First-principles data

Within r²SCAN, the (100) facet of monoclinic Sc5SeS5 (C2/m, monoclinic) (16.4 Å thick film) is found to have a surface energy σ of 1.53 J/m2. Within r²SCAN, a vanadium-for-Cd substitution in rock-salt CdO (1/16 substitution) (remark: doubtful: the run may have ended in a false, metastable or unconverged electronic or spin state) is found to have a unit-cell edge length a of 4.691 angstrom, a mean distance between the dopant and its 6 nearest neighbours of 2.129 angstrom and a relative change in volume per atom of -0.973 %. A neutral Al-on-Ti antisite in Ti2Cu3Al (P63/mmc) (36-atom cell, from the pure elements) was studied in PET-OMat-S (machine-learned potential), where its energy of formation equals -0.22 eV. Ba4Cu2Au (C2/m) was studied in PET-OMat-S (machine-learned potential), where its volume equals 39.7 Å^3/atom. A Zn-for-Ga substitution in hexagonal Y2Ir3Ga (P63/mmc, hexagonal) (1/6 substitution) was studied in OFR2, where its density of states N(E) averaged over approximately E_F ± 0.4 eV equals 0.666 states/eV per atom. Within r²SCAN, tetragonal SrAl5Ga (P4mm, tetragonal) is found to have a ρ of 3.224 g/cm^3, an avg. NN distance r_NN of 2.669 angstrom, a unit-cell edge length a of 4.314 angstrom, a c-axis lattice parameter of 8.089 angstrom, a mean Ga–neighbor distance (3 nearest neighbors) of 2.590 angstrom and a mean Al–neighbor distance (3 nearest neighbors) of 2.601 angstrom. Within r²SCAN, rhombohedral Ag5In (R32, rhombohedral) is found to have a volume of 18.0 Å^3/atom. A neutral Cl vacancy defect (4-fold site) in triclinic KGeCl3 (P-1, triclinic) (30-atom supercell) was studied in LDA, where its calculated largest gap near E_F equals 1.866 eV and its calculated electronic gap between occupied and empty levels equals 0.505 eV. Within r2SCAN+D3(BJ), a P-for-S substitution in hexagonal MoSTe (P63mc, hexagonal) (1/8 substitution) (remark: doubtful) is found to have an energy of substitution of 1.57 eV. Within r²SCAN, the (11-20) facet of hexagonal BaPtZn (P-6m2, hexagonal) (4.4 Å thick film) (remark: doubtful) is found to have a density of states N(E) averaged over approximately E_F ± 0.2 eV of 0.384 states/eV per atom. Within MS-B86bl, a (10-10) film of Sr6Pt2Pd (~13 Å thick, indexed on the ordered crystal's axes) is found to have a work function of 2.53 eV. HfTa4Si3 (I4/mcm) was studied in r²SCAN, where its unit-cell edge length a equals 10.08 angstrom, its c-axis lattice parameter equals 5.077 angstrom, its ρ equals 12.71 g/cm^3, its avg. NN distance r_NN equals 2.614 angstrom and its minimum distance between any two atoms equals 2.539 angstrom. Within MACE-MPA-0 (machine-learned potential), cubic MgGa5O8 (F-43m, cubic) is found to have an E_form of -2.06 eV atom⁻¹. The (100) facet of monoclinic Bi2Te2Se (P21/m, monoclinic) (12.3 Å thick film) was studied in SG4, where its calculated energy band gap equals 0.45 eV. When bulk Bi2Te2Se (kawazulite, rhombohedral tetradymite-type, R-3m) is measured, the band gap is 0.3 eV (single crystal, 295 K, infrared reflectance with Kramers-Kronig analysis). Within HSE06+D3(BJ), a Sn-for-Sb substitution in monoclinic PoSbI (C2/m, monoclinic) (1/12 substitution) is found to have an energy of substitution of 0.11 eV. A neutral O vacancy defect (site 3 of 6) in monoclinic MgCd3Zn2O6 (Pm, monoclinic) (24-atom supercell) was studied in HISS, where its calculated largest gap near E_F equals 2.128 eV and its calculated electronic gap between occupied and empty levels equals 2.128 eV. Within HSE, the (110) surface of LuPo (Fm-3m) (6.5 Å film) is found to have a work function of 3.18 eV. rhombohedral Pb4Sn3S7 (R3m, rhombohedral) was studied in MS1, where its calculated electronic gap between occupied and empty levels equals 0.118 eV. Within r2SCAN+rVV10, a Pb-for-Ag substitution in rhombohedral Ag3VS3Se (R3m, rhombohedral) (1/12 substitution) is found to have a M_tot per cell of 1 μB and a largest atomic spin magnetic moment of 0.933 μB. Within HSE12, the (110) surface of MgHgSe2 (I-42d) (4.2 Å film) is found to have an EA of 3.48 eV. Within MACE-MPA-0 (machine-learned potential), the (110) facet of monoclinic Ta5Pt (C2/m, monoclinic) (6.3 Å thick film) is found to have a surface energy σ of 2.59 J/m2. trigonal Fe6Co5Ni (P-3m1, trigonal) was studied in GGA-PBEsol, where its E_form equals 0.00 eV atom⁻¹. Within r²SCAN, tetragonal CaLa13Zr2 (P4/mmm, tetragonal) (large pair separation) (remark: doubtful) is found to have an E_int of the pair (< 0 for attraction) of -0.087 eV. cubic CoPtSi (F-43m, cubic) was studied in MS-B86bl (remark: doubtful: it includes the strain energy of another functional's geometry), where its E_form equals -0.53 eV atom⁻¹.